How well do first-principles methods describe KLiWO4·H2O (Pbca)?

Volume: calculated: r²SCAN 13.12 Å³/atom | lab: 13.34 Å³/atom (293 K, diffraction)